DFT results

* Ga2Al3P5 (space group Cm), on the lattice of Ga2Al3As5: PBEsol static dielectric constant 13
* SrMg2Sn2 (space group I4/mmm, tetragonal): PET-MAD-S 1.6 (machine-learned potential) formation energy -0.3 eV/atom
* GeSi3 (space group R-3): PBEsol density of states within about 0.2 eV of the Fermi level 0.140 states/eV per atom
* fluorite-type PtGa2, [001] axis strained uniaxially by +2%: rVV10 volume 19 Å³/atom [experiment: unstrained PtGa2 (Fm-3m): volume = 17.21 Å³/atom (diffraction)]
* MgBiSbF12 (space group P1, triclinic), +1.5% (001) biaxial strain: HSE06+D3(BJ) theoretical smallest direct gap 5.261 eV, energy relative to the unstrained cell 1.041 meV/atom, mean in-plane stress, positive in tension 0.798 GPa
* magnesium hexafluorostannate (space group Fm-3m, cubic): PET-MAD-S 1.6 (machine-learned potential) formation energy -3.2 eV/atom
* ZrTiNbN3 (space group Imm2, orthorhombic): LDA density of states within about 0.2 eV of the Fermi level 0.392 states/eV per atom
* Y6WO12 (space group R-3, rhombohedral): HSE06 density 5.918 g/cm³, mean distance to the nearest neighbour 2.087 Å, lattice constant a 9.743 Å, lattice constant c 9.310 Å, mean distance from Y to its 6 nearest neighbours 2.288 Å [experiment: a = 9.755, c = 9.313 Å (powder X-ray diffraction); Y6WO12 (Fm-3m): density = 6000 kg/m³]
* Fe6ZnGe (space group P4/mmm, tetragonal), +1.6% (001) biaxial strain: LDA density of states within about 0.2 eV of the Fermi level 0.645 states/eV per atom, spin polarisation near the Fermi level -5.58 %, largest spin moment on one atom 2.367 μB
* beta-magnesium silver antimonide: PET-MAD-S 1.6 (machine-learned potential) formation energy -0.2 eV/atom
* Ag3Ga2 (space group P-3m1, trigonal): PBEsol lowest optical phonon at the zone centre (negative if imaginary) 57.83 cm⁻¹
* scheelite-type BaWO4 (space group I41/a), -3% biaxial strain in the (001) plane: r²SCAN energy relative to the unstrained cell 11.38 meV/atom, mean in-plane stress, positive in tension -3.741 GPa
* ScInO3 (space group Pnma, orthorhombic): DD-PBE0 theoretical band gap 4.9 eV
* Zr3TiP2S4 (space group Pm): optB88-vdW (remark: doubtful: it includes the strain energy of another functional's geometry) formation energy -1.5 eV/atom
* Pt2CuAl (space group Pmmm, orthorhombic): MS-B86bl density of states within about 0.2 eV of the Fermi level 0.245 states/eV per atom, mean Fermi velocity 8.347 10⁵ m/s
* MoPt4 (space group I4/m, tetragonal): PBEsol (remark: without LO-TO splitting) highest zone-center phonon 177 cm-1
* NbTi3Si4 (space group Pm): PBEsol resistivity at 300 K 31 μΩ cm
* ordered AlP0.8Sb0.2 (space group I-4, tetragonal): r²SCAN lowest optical phonon at the zone centre (negative if imaginary) 123.9 cm⁻¹, mean lattice thermal conductivity at 300 K 31.20 W/(m K), lattice thermal conductivity across the c axis at 300 K 31.59 W/(m K), lattice thermal conductivity along the c axis at 300 K 30.44 W/(m K), mean lattice thermal conductivity at 300 K with a single isotope of each element 31.55 W/(m K)
* NbTi2InB (space group P4/mmm, tetragonal): PBEsol formation energy -0.3 eV/atom
* Ba2CaSe3 (space group P-3m1): PET-OMAD-S (machine-learned potential) elastic constant C44 33.83 GPa, Poisson's ratio (Hill average) 0.254, longitudinal speed of sound in a polycrystal 3.934 km/s, transverse speed of sound in a polycrystal 2.260 km/s, elastic Debye temperature 236.0 K
* zircon-type LuPO4 (space group I41/amd), +1.5% uniaxial strain along [001]: sX-LDA theoretical smallest direct gap 7.650 eV [experiment: unstrained LuPO4 (I41/amd): optical gap = 8.6 eV (host exciton creation energy)]
* Ta2CoIr3 (space group R-3m, rhombohedral): HSE06 theoretical band gap 0.0 eV
* Al2NP (space group P3m1), +0.5% biaxial strain in the (0001) plane: PBEsol energy relative to the unstrained cell 0.451 meV/atom, mean in-plane stress, positive in tension 1.016 GPa
* PbNbNO2 (space group I4cm, tetragonal): PBEsol (remark: doubtful) electron effective mass 0.60 m_e
* Zr2VN3 (space group Amm2, orthorhombic): PBEsol theoretical band gap 0.0 eV
* Sc2PtCuAl4 (space group Amm2, orthorhombic): optB86b-vdW theoretical band gap 0.0 eV
* Al3NAs2 (space group I-4m2, tetragonal), under 8 GPa pressure: PBEsol lowest optical phonon at the zone centre (negative if imaginary) 63.89 cm⁻¹, mean lattice thermal conductivity at 300 K 13.20 W/(m K), lattice thermal conductivity across the c axis at 300 K 16.90 W/(m K), mean lattice thermal conductivity at 300 K with a single isotope of each element 13.20 W/(m K)
* zinc-blende indium bismuthide: LDA theoretical band gap 0.0 eV
* SrGaP (space group P3m1): PET-OMAD-S (machine-learned potential) elastic constant C44 40.13 GPa, Poisson's ratio (Hill average) 0.260, longitudinal speed of sound in a polycrystal 4.280 km/s, transverse speed of sound in a polycrystal 2.437 km/s, elastic Debye temperature 281.4 K
* CuSi (space group Immm, orthorhombic): GAM lowest optical phonon at the zone centre (negative if imaginary) 81.81 cm⁻¹
* BClBrI (space group P21/m): HSE06+D3 (remark: without LO-TO splitting) highest zone-center phonon 904 cm-1
* indium monosulfide (space group P63/mmc, hexagonal): r²SCAN theoretical smallest direct gap 1.298 eV [experiment: InS (β, orthorhombic): smallest direct gap = 2.58 eV]